Computed values

crystal, symmetry, case, functional, remark, result, experiment
CaRu2GeAs, I4mm, -, r2SCAN meta-GGA, -, "electronic DOS in a window of about ±0.2 eV centered on the Fermi energy 0.512 states/eV per atom; orientationally averaged unscreened plasma frequency 3.727 eV; basal-plane Drude plasma energy ħω_p 3.492 eV; intraband plasma energy for polarisation parallel to the c axis 4.158 eV; direction-averaged resistivity scaling figure of merit (ρ0λ) 15.91 10⁻¹⁶ Ω m²; bulk resistivity × MFP, basal plane 18.75 10⁻¹⁶ Ω m²", -
GaAl4N5, Immm, at 9 GPa, HSE06 hybrid DFT, -, calculated energy band gap 4.84 eV, -
Zr2Mo3N5, P-6m2, -, PET-MAD-S 1.6 (machine-learned potential), -, Voigt–Reuss–Hill shear modulus 131.1 GPa; VRH Young's modulus 334.2 GPa; elastic modulus C11 444.6 GPa; elastic modulus C12 170.9 GPa; elastic modulus C13 115.7 GPa; elastic modulus C33 537.0 GPa, -
Ga3P2As, P3m1, -1.5% biaxial strain in the (0001) plane, MS2, -, calculated energy band gap 1.52 eV, -
W3Mn, Cmmm, -, PET-OMat-S (machine-learned potential), -, lowest zone-centre optic mode frequency (negative when imaginary) 85.60 1/cm, -
Ca2Mg3Ga, R-3m, -, HSE06 hybrid DFT, -, calculated energy band gap 0.00 eV, -
bronze-phase titania, -, under uniaxial strain of -0.5% in the [010] direction, DFT (PBEsol), -, mean atomic volume 11.8 A^3/atom, "unstrained TiO2 (P42/mnm): volume = 10.39 Å³/atom (300 K, diffraction)"
BaPdO3, P63mc, under uniaxial strain of -2.4% in the [11-20] direction, PBEsol+DMFT, -, largest screened d-shell local moment in the paramagnetic phase 0.006 μ_B; maximum short-time (τ = 0) d-shell moment 1.109 μ_B, -
HfTi3Ga4Sb4, I4mm, -, r²SCAN+SOC, -, mean atomic volume 19.8 A^3/atom, -
Ni2CuIn, P4/mmm, -, PET-OMat-S (machine-learned potential), -, mean atomic volume 13.3 A^3/atom, -
Na2HgSiSe4, I-42m, -, HSE06 hybrid DFT, -, formation energy from the elements -0.75 eV/atom, -
Zn3S2Te, I-4m2, "biaxial ε∥ = +1.2%, (001) plane", HSE06 hybrid DFT, -, mean atomic volume 22.9 A^3/atom, -
SrAs2Se2S2, P1, -, MS-PBEl, -, formation energy from the elements -0.67 eV/atom, -
ReFeCo, P3m1, -, HSE06 hybrid DFT, -, calculated energy band gap 0.00 eV, -
Ta2Ni4Al3Ge3, I4/mmm, -, DFT (PBEsol), -, lowest zone-centre optic mode frequency (negative when imaginary) 71.47 1/cm, -
NbCd3, Pm-3m, -, DFT (PBEsol), without LO-TO splitting, maximum zone-center phonon frequency (no LO-TO splitting) 192 1/cm, -